Experiment gives unstrained Se2Si (Ibam) a volume of 28.28 Å³/atom (diffraction).
Task: estimate the PET-OMat-S+D3(BJ) (machine-learned potential) result for orthorhombic Se2Si (Ibam, #72) (+1.5% biaxial strain in the (100) plane).
Answer: volume per atom 28 Å³/atom

Task: estimate the PBEsol result for trigonal ordered ZnS0.5Te0.5 (P3m1, #156) (-1.5% uniaxial strain along [1-100]).
Answer: volume per atom 23 Å³/atom

Q: What does r²SCAN+rVV10 give for trigonal HfSSe (P3m1, #156)?
A: The volume per atom is 24 Å³/atom.

Q: What does PBE+D3(BJ) give for trigonal Ga4SSe2Te (P3m1, #156) (P3m1 order with 25% unlike pairs)?
A: The volume per atom is 25 Å³/atom.

Q: What does rigid-ion Morse (force field) give for orthorhombic ordered Zr0.75Ti0.25O2 (Amm2, #38) (-1% uniaxial strain along [100]) (remark: doubtful)?
A: The volume per atom is 11 Å³/atom.

Experiment gives O2Si (P6222) a volume of 13.23 Å³/atom (diffraction).
Q: What does PBEsol+D3(BJ) give for beta-quartz O2Si?
A: The volume per atom is 14 Å³/atom.

Task: estimate the PBE result for hexagonal Ge2Pd6Si (P-62m, #189) (+2.4% biaxial strain in the (0001) plane).
Answer: volume per atom 15 Å³/atom

Measurements on unstrained AgAl (R-3m) find a volume of 17.18 Å³/atom (diffraction).
Task: estimate the PBE result for orthorhombic AgAl (Pmmn, #59) (-1.2% biaxial strain in the (010) plane).
Answer: volume per atom 17 Å³/atom

Task: estimate the LDA result for trigonal C5PbSi5Sn (P3m1, #156) (at 2 GPa).
Answer: volume per atom 13 Å³/atom

Q: What does r2SCAN give for tetragonal Hf2InKO6 (P4/mmm, #123) (at 7.5 GPa)?
A: The volume per atom is 13 Å³/atom.

Task: estimate the PBE result for rhombohedral AuO2P (R-3m, #166).
Answer: volume per atom 13 Å³/atom

When unstrained GaInO3 (P63/mmc) is measured, the volume is 11.42 Å³/atom (diffraction).
Task: estimate the PET-OMat-S (machine-learned potential) result for rhombohedral GaInO3 (R32, #155) (-2.4% biaxial strain in the (0001) plane).
Answer: volume per atom 11 Å³/atom

Q: What does PBEsol give for hexagonal ordered FeS0.5Se0.5 (P-6m2, #187)?
A: The volume per atom is 13 Å³/atom.

Q: What does PBE give for monoclinic As5Ga4In2P (Pm, #6) (+1.6% biaxial strain in the (001) plane)?
A: The volume per atom is 26 Å³/atom.

Task: estimate the MEAM (force field) result for orthorhombic CoMnNi2 (Pmm2, #25) (-3% biaxial strain in the (001) plane).
Answer: volume per atom 11 Å³/atom

Q: What does PBEsol give for monoclinic IrO4Ta (P21/c, #14)?
A: The volume per atom is 10 Å³/atom.